Task: estimate the DFT-HSE06 result for ScTlSe2 (P63/mmc).
Answer: computed Eg 1.18 eV

Task: estimate the DD-r2SCANH result for Sn₂TiC₃ (#186).
Answer: computed lowest direct bandgap 2.549 eV

Task: estimate the DFT-HSE06 result for bismuth antimonate (#88) (remark: without LO-TO splitting).
Answer: ω_max(Γ) 736 cm-1
When BiSbO4 (C2/c) is measured, the highest zone-centre phonon is 783 cm⁻¹ (powder, Raman).

Task: estimate the DFT-PBEsol result for K2CdSiSe4 (I-42m).
Answer: V/N 26.4 A^3/atom

Task: estimate the DFT-r2SCAN result for Al₂Pt₃PdZr₂ (#156) (on the lattice of Zr2PdNi3Al2).
Answer: ρ(300 K) 18.1 micro-ohm cm

Task: estimate the DFT-r2SCAN result for Ru₃Ti₂Hf (#123) (remark: without LO-TO splitting).
Answer: ω_max(Γ) 359 cm-1

Q: What does WC give for NaGaI4 (I-4)?
A: The V/N is 44.2 A^3/atom.

Task: estimate the optB88-vdW result for Al₃GaAsSb₃ (#156) (+1.2% uniaxial strain along [0001]).
Answer: computed Eg 0.00 eV

Q: What does DFT-r2SCAN give for Ta2Zr2VN5 (P-6m2) (on the lattice of Ta2Nb2VN5)?
A: The ρab (phonon-limited, 300 K) is 27.33 micro-ohm cm, the c-axis ρe-ph at 300 K is 113.3 micro-ohm cm, the λe-ph is 0.410 and the electronic mean free path at T = 300 K is 5.435 nm.

Q: What does SevenNet-l3i5 (machine-learned potential) give for hafnium silicate (#216)?
A: The V/N is 23.4 A^3/atom.
Measurements on HfSiO4 (I41/amd) find a volume of 10.73 Å³/atom (diffraction).

Task: estimate the r2SCAN+D4 result for In₂B₅P₃As₄ (#160).
Answer: DOS within ~0.4 eV of EF 0.130 states/eV per atom

Q: What does DFT-HSE06 give for PtNiF₆ (#148) (-0.75% biaxial strain in the (10-10) plane) (remark: without LO-TO splitting)?
A: The ω_max(Γ) is 643 cm-1.